We ran PBE+D3(BJ) on Cd(Ga) (next to 1 Ga and 3 Se) in Ga2SeS (space group P-6m2) (1 in 16) (remark: doubtful: the moment doesn't fit the electron count, so bands are partly filled on this k-mesh) and found that its total spin moment per cell is 0.555 Bohr magnetons and its maximum site-projected spin moment is 0.025 Bohr magnetons.
When Sb(S) (next to 5 S, 2 W and 2 Zr) in ZrWS4 (space group Pc) (6.25% Sb) is calculated with r²SCAN, the length of lattice vector a is 6.110 Å, the lattice constant b is 6.151 Å, the unit-cell edge length c is 6.450 Å, the average of the 9 shortest interatomic distances from the doping site is 3.036 Å and the relative change in mean atomic volume is 2.644 %.
We ran LDA on CaMnSi(100) surface (space group P4/nmm) (7.8 Å film) (remark: doubtful: it includes the strain energy of another functional's geometry) and found that its surface energy γ is 1.38 J m⁻².
When v(Sc)^{0} (site 1 of 3) in Sc5In2N7 (space group C2/m) (28-atom cell) is calculated with TPSS (remark: doubtful: the moment doesn't fit the electron count, so bands are partly filled on this k-mesh), the total spin moment per cell is 1.746 Bohr magnetons and the maximum site-projected spin moment is 0.222 Bohr magnetons.
We ran revPBE on SnGeSi8C10 (space group Pm) (remark: doubtful) and found that its CBM effective mass is 0.38 m0.
We ran PET-OMAD-S (machine-learned potential) on GaP and found that its G_VRH is 44.90 GPa, its E_Hill is 113.1 GPa, its elastic modulus C11 is 118.7 GPa, its elastic modulus C12 is 58.06 GPa, its elastic modulus C44 is 58.39 GPa and its ν_VRH is 0.259. In experiments on it, the shear modulus is 55.3 GPa (isotropic average of measured elastic constants), the Young's modulus is 140 GPa, the C11 is 140.5 GPa (cubic), the C12 is 62.53 GPa (single crystal, 300 K), the C44 is 70.33 GPa (single crystal, 300 K) and the Poisson's ratio is 0.31 (single crystal).
We ran vdW-DF on v(N)^{0} (next to 2 Sc and 4 Y) in YScN2 (space group C2/m) (32-atom cell, from the pure elements) (remark: doubtful: it includes the strain energy of another functional's geometry) and found that its E_f is 3.93 eV.
When BaYbPBr(11-20) surface (space group R3m) (8.9 Å film) is calculated with PBE (remark: 4f levels left out), the ionization potential is 3.41 eV.
We ran r²SCAN on Ba2TiTaO6 (space group P4/mmm) and found that its atomic volume is 13.3 Å3/atom.
When alpha-quartz GeO2 (space group P3_221) is calculated with PBE, the theoretical Eg (direct) is 3.675 eV. As measured, it has a band gap of 6.6 eV (hexagonal, quartz type).
We ran PBEsol on a neutral N vacancy (next to 3 Si) in GeSi5N8 (space group I-4) (28-atom cell, from the pure elements) and found that its E_f is 5.28 eV.
We ran PBEsol on WMoSi4 (space group C2/m) and found that its length of lattice vector a is 8.447 Å, its lattice constant b is 3.196 Å, its unit-cell edge length c is 6.392 Å and its angle β between the conventional lattice vectors a and c is 112.2 deg.
We ran LDA on a sheet of Janus SnSSe (space group P3m1) (3 layers) (remark: doubtful) and found that its electron affinity (EA) is 5.98 eV.
When S(As) (next to 3 Al and 1 Ga) in GaAlNAs (space group Pm) (25% S) is calculated with PBE, the mean density of states in a window of roughly ±0.4 eV centred on EF is 0.139 states/eV per atom.
When Sb(Si) in GeSiO4 (space group I-4) (1 in 5) is calculated with PBE, the length of lattice vector a is 5.146 Å, the unit-cell edge length c is 7.595 Å, the average of the 4 shortest interatomic distances from the doping site is 1.996 Å and the relative change in mean atomic volume is 5.420 %.
When As(Si) (site 1 of 5) in Pt8GeSi7 (space group Pm) (7.14% As) is calculated with PBEsol, the length of lattice vector a is 5.608 Å, the lattice constant b is 7.295 Å, the unit-cell edge length c is 5.945 Å, the average of the 8 shortest interatomic distances from the doping site is 2.689 Å and the relative change in mean atomic volume is 0.977 %.
We ran r2SCAN+rVV10 on an isolated sheet of rhombohedral MoS2 (2 layers) (remark: doubtful) and found that its electron affinity (EA) is 4.32 eV. Measurements on MoS2 (P63/mmc) find an electron affinity of 4 eV.
We ran PBEsol on the (111) surface of Mg2OsH6 (space group Fm-3m) (3.8 Å film) and found that its surface energy γ is 0.51 J m⁻².
We ran HSE06@PBE on a (010)-oriented surface of diaspore (HAlO2) (4.3 Å film) and found that its ionization potential is 9.88 eV.
We ran PET-OMat-S (machine-learned potential) on InGa3O6 (space group R3) and found that its enthalpy of mixing ΔH_mix from the R-3c end members In2O3 and Ga2O3 is 21.51 meV per atom.
When Ta4VC5 (space group Immm) is calculated with PET-OMat-S (machine-learned potential), the E_f is -0.59 eV per atom.
When IrRhAl2(110) surface (space group P4/mmm) (4.2 Å film) is calculated with PBEsol, the mean density of states in a window of roughly ±0.2 eV centred on EF is 0.643 states/eV per atom.
We ran PBE on Si(Ge) in BC8 Ge (1 in 32) and found that its mean density of states in a window of roughly ±0.4 eV centred on EF is 0.211 states/eV per atom.
When Sb(Ge) in GeSi11 (space group P3m1) (1 in 4) is calculated with MACE-MPA-0 (machine-learned potential), the substitutional energy is 0.59 eV.